DFT results

crystal	symmetry	case	method	remark	result	observed
Ba3V2O7	I4/mmm	-	r2SCAN+U	-	incompressibility 116 GPa	-
BaCa11Si4Se10	P21/m	neutral Se vacancy, Se-rich	r²SCAN	-	formation enthalpy 4.47 eV	-
Heusler Co2HfSn	-	-	r²SCAN	-	mass density 11.48 g cm⁻³; energy relative to the most stable decomposition products -62 meV per atom; cohesive energy Ec 5.16 eV atom⁻¹; DOS at the Fermi level 0.18 per eV per atom	density = 11.56 g/cm³ (AlCu2Mn type, X-ray density)
orthorhombic GdV3O6	P2_12_12_1	-	HSE	-	calculated Eg 2.57 eV	-
orthorhombic RbGeCl3	Pna2_1	-	r2SCAN+rVV10	-	Eb (hydrogenic acceptor) 145.58 meV; effective Bohr radius of a hydrogenic acceptor 7.0 Å; ionisation energy of a hydrogen-like donor 228.78 meV; effective donor Bohr radius aD 4.5 Å; total (electronic + ionic) dielectric constant ε0 for screening of a point charge 7.8	-
cubic W17Re12	I-43m	-	r²SCAN	-	formation energy 0.07 eV atom⁻¹	-
ScTi3Ni12	P-6m2	-	r²SCAN	-	mass density 7.99 g cm⁻³; energy relative to the most stable decomposition products 5 meV per atom; cohesive energy Ec 5.06 eV atom⁻¹; DOS at the Fermi level 0.51 per eV per atom	-
orthorhombic MgRe2N4	Pnnm	-	r²SCAN	-	formation energy -0.55 eV atom⁻¹	-
orthorhombic Sc4GeSe3	Pnnm	-	r²SCAN	-	incompressibility 84 GPa	-
W2B	I4/mcm	dilute Cu solute	r²SCAN	-	Cu solution energy E_sol 1.17 eV; Cu solution enthalpy at saturation 1.17 eV; change in supercell volume due to one Cu atom -3.0 Å3; enthalpy of solution at saturation relative to that from the pure element 0.00 eV	-
tetragonal La2TaN2S2	I4/mmm	-	r²SCAN	-	cell volume per atom 18.1 A^3/atom	-
orthorhombic CsGdI4	Pbcm	-	r²SCAN	the magnetic order is undecided	magnetic moment 0.00 μB per atom	-
Rb2AgTbCl6	Fm-3m	-	r2SCAN+rVV10	-	formation energy -2.16 eV atom⁻¹	-
orthorhombic RbBa2AsO	Pnma	-	HSE	-	calculated direct band gap 1.33 eV; calculated E_gap with SO coupling 1.30 eV	-
cubic ordered In0.75Al0.25P	P-43m	-	HSE	-	calculated Eg 2.07 eV	In0.75Al0.25P (alloy, P63mc): band gap = 2.05 eV (nanostructure, 300 K, cathodoluminescence)
hexagonal LiReN2	P6_3/mmc	-	r²SCAN	-	formation energy -0.67 eV atom⁻¹	-
rhombohedral Ta3C(10-11) slab	R-3m	-	r²SCAN	-	workfunction 4.05 eV	-
tetragonal ordered Mg0.2Hg0.8Se0.1S0.9	P-4	-	a fit to the RPA's screening (on r2SCAN's bands)	-	screening wave vector 1.19 Å⁻¹	-
Ti4MoN6	C2/m	-	r²SCAN	the magnetic order is undecided	largest atomic magnetic moment 0.09 μ_B; magnetisation μ0M 0.02 T; absolute DOS spin polarization at EF 2 %; energetic preference for ferromagnetism over the lowest-lying alternative ordering 0.0 meV per magnetic atom	-
orthorhombic ZrFeCo(103) slab	Imma	-	r²SCAN	-	workfunction 4.04 eV	-
tetragonal InGa14Sb3As12	I-4	carriers: electrons	HSE	-	min[E_CB2(k) − E_CB1(k)] for k near the CBM (HSE06, up to 5 eV) 0.71 eV	-
triclinic BaFe(SO4)2	P-1	-	r2SCANh	-	r2SCANh band gap 3.00 eV; Eg,dir − Eg (r2SCANh) 0.00 eV	-
tetragonal PbO2	I4/m	-	HSE	-	cell volume per atom 17.4 A^3/atom	PbO2 (P42/mnm): volume = 13.88 Å³/atom (diffraction)
monoclinic Dy12TiSi11O41	Cm	-	r²SCAN	-	modulus of rigidity 58 GPa; Young modulus 155 GPa	-